The (112̄0) face of Zr₂CS MAX phase in P6₃/mmc, no. 194 (6.8 Å film) was studied in r²SCAN, where its density of states within about 0.2 eV of the Fermi energy equals 0.534 states/eV per atom.
The (1 1 0) face of cubic K₂NiF₆ in Fm3̄m, no. 225 (11.4 Å film) was studied in r²SCAN+rVV10, where its calculated band gap E_g equals 2.16 eV.
Within optPBE-vdW, an isolated sheet of monoclinic Hf₂Ti₂Se₅Te₃ in Pm, no. 6 (3 layers) is found to have a calculated band gap E_g of 0.00 eV.
tetragonal Fe₂PtAl₃ in P4/mmm, no. 123 was studied in GGA-PBEsol, where its a equals 2.912 angstrom, its lattice parameter c equals 8.703 angstrom, its mass per unit volume equals 8.723 g cm⁻³, its mean NN distance equals 2.478 angstrom and its closest atom–atom distance equals 2.435 angstrom.
The (1 0 0) face of tetragonal CaRh₂GaGe in I4mm, no. 107 (8.3 Å film) was studied in HSE, where its calculated band gap E_g equals 0.00 eV.
Within r²SCAN, neutral Nb_W in tetragonal Nb₂WMo in P4/mmm, no. 123 (32-atom cell, from the pure elements) is found to have an E_form of 0.05 eV.
Within TASK, the (1 0 0) face of tetragonal Al₃AsSb₂ in I4̄m2, no. 119 (6.4 Å film) is found to have a calculated minimum vertical band gap of 0.914 eV.
Within GW (G₀W₀@r²SCAN), the (1 0 0) face of monoclinic HfTiS₄ in P2₁, no. 4 (11.6 Å film) is found to have a calculated minimum vertical band gap of 1.672 eV.
trigonal KRuTeO₆ in P312, no. 149 was studied in HSE (remark: not the ground state), where its ΔE_f equals -1.15 eV/atom.
Within r²SCAN-L, rhombohedral ScMoO₂ in R3̄m, no. 166 is found to have a density of states within about 0.2 eV of the Fermi energy of 0.501 states/eV per atom and an average v_F of 4.514 10⁵ m/s.
Mn substituting for Zr (next to 2 Nb and 6 Rh) in Zr6NbRh5 in C2/m (1 in 12) was studied in r²SCAN, where its density of states within about 0.4 eV of the Fermi energy equals 0.682 states/eV per atom, its spin polarisation in the vicinity of the Fermi level equals 7.39 %, its net spin magnetic moment per cell equals 4.682 Bohr magnetons and its maximum site-projected spin moment equals 4.146 Bohr magnetons.
Within HSE, neutral vanadium on the Fe site in cubic V₆MoFe in Pm3̄, no. 200 (32-atom cell, from the pure elements) (remark: doubtful: it includes the strain energy of another functional's geometry) is found to have an E_form of -0.96 eV.
Within r²SCAN, Ga substituting for Al (next to 8 Al and 6 Cr) in Cr4Al3 in I4/mmm (1 in 15) (remark: doubtful) is found to have a density of states within about 0.4 eV of the Fermi energy of 0.349 states/eV per atom, a spin polarisation in the vicinity of the Fermi level of 35.47 %, a net spin magnetic moment per cell of 4.86 Bohr magnetons and a maximum site-projected spin moment of 1.991 Bohr magnetons.
Within r²SCAN+SOC, Cl_Se (site 2 of 2) in monoclinic Pb₆SSe₃Te₂ in C2/m, no. 12 (11.1% Cl) is found to have a calculated widest band gap in the vicinity of the Fermi level of 0.278 eV and a calculated gap between the highest occupied and lowest unoccupied levels of 0.000 eV.
Bi_W in MoPt2-type WPt₂ (1 in 9) was studied in r²SCAN+rVV10, where its substitution energy equals 2.49 eV.
rhombohedral HgGeF₆ in R3̄, no. 148 was studied in r²SCAN+rVV10, where its calculated widest band gap in the vicinity of the Fermi level equals 3.353 eV and its calculated gap between the highest occupied and lowest unoccupied levels equals 3.353 eV.
Neutral Pd_Y in tetragonal Y₂PdGe₂ in P4/mbm, no. 127 (30-atom cell) was studied in HSE, where its density of states within about 0.4 eV of the Fermi energy equals 0.430 states/eV per atom.
Within GGA-PBEsol, hexagonal K₂UF₆ in P6̄2m, no. 189 is found to have a V/N of 15.2 Å³/atom. Experiment gives it a volume of 15.49 Å³/atom (diffraction).
Within r²SCAN, the (1 0 0) face of orthorhombic Sr₃AsBi in Pmmn, no. 59 (9.6 Å film) is found to have a conduction band minimum below the vacuum level of 3.38 eV.
Within r²SCAN, Sn_V (site 2 of 2) in orthorhombic HfV₂MoO₁₀ in Pmn2₁, no. 31 (1 in 4) is found to have a net spin magnetic moment per cell of 1 Bohr magnetons and a maximum site-projected spin moment of 0.597 Bohr magnetons.
Cd substituting for Au in Pd2Au in I4/mmm (1 in 9) was studied in r²SCAN, where its a equals 2.821 angstrom, its lattice parameter c equals 11.92 angstrom, its mean dopant–neighbour distance over the 12 closest atoms equals 2.832 angstrom and its relative change in mean atomic volume equals 0.268 %.
rhombohedral CoGe in R3̄m, no. 166 was studied in HSE, where its density of states within about 0.4 eV of the Fermi energy equals 0.231 states/eV per atom, its spin polarisation in the vicinity of the Fermi level equals 25.63 % and its maximum site-projected spin moment equals 1.121 Bohr magnetons.
orthorhombic AgBF₄ in Cmcm, no. 63 was studied in r²SCAN, where its a equals 6.968 angstrom, its lattice parameter b equals 6.373 angstrom and its lattice parameter c equals 7.166 angstrom.
Cd substituting for Ga in GaSn2Sb in I-42d (1 in 8) was studied in r²SCAN, where its a equals 6.361 angstrom, its lattice parameter c equals 12.92 angstrom, its mean dopant–neighbour distance over the 4 closest atoms equals 2.754 angstrom and its relative change in mean atomic volume equals 1.046 %.
Within HSE, the (1 0 0) face of tetragonal Zr₂Si in I4/mmm, no. 139 (3.9 Å film) is found to have a density of states within about 0.2 eV of the Fermi energy of 0.915 states/eV per atom.
Within GGA-PBEsol, the (101̄0) face of hexagonal Ba₅Ca in P6̄2m, no. 189 (19.1 Å film) (remark: doubtful: the cells may differ in a second way, such as a distortion that only some of them made, so their differences needn't come from the stated change) is found to have a density of states within about 0.2 eV of the Fermi energy of 1.666 states/eV per atom.
triclinic Cu₃AgPb₂Te₆ in P1, no. 1 was studied in PET-MAD-S 1.6 (machine-learned potential), where its ΔE_f equals -0.14 eV/atom.
The (0 1 0) face of monoclinic NiCu₄Al₂ in Cm, no. 8 (5.4 Å film) was studied in DFT-LDA (remark: doubtful), where its density of states within about 0.2 eV of the Fermi energy equals 0.363 states/eV per atom.
Cl_O (site 1 of 3) in monoclinic HfAsO₄F in C2/m, no. 12 (1 in 16) was studied in HSE, where its a equals 8.822 angstrom, its lattice parameter b equals 6.621 angstrom, its lattice parameter c equals 6.548 angstrom, its average distance from the dopant site to its nearest neighbor equals 2.336 angstrom and its relative change in mean atomic volume equals 2.534 %.
Ag_Fe in R-phase BiFeO₃ (1 in 8) was studied in HSEsol, where its calculated widest band gap in the vicinity of the Fermi level equals 1.830 eV, its calculated gap between the highest occupied and lowest unoccupied levels equals 1.830 eV, its net spin magnetic moment per cell equals 3 Bohr magnetons and its maximum site-projected spin moment equals 4.037 Bohr magnetons.
The (11-20) surface of NaAcPo2 in R-3m (7.2 Å film) was studied in GGA-PBEsol, where its conduction band minimum below the vacuum level equals 3.22 eV.
Neutral Pd_In in hexagonal Mg₃Rh₂PdIn₃ in P6̄2m, no. 189 (27-atom cell) was studied in HISS, where its density of states within about 0.4 eV of the Fermi energy equals 0.340 states/eV per atom.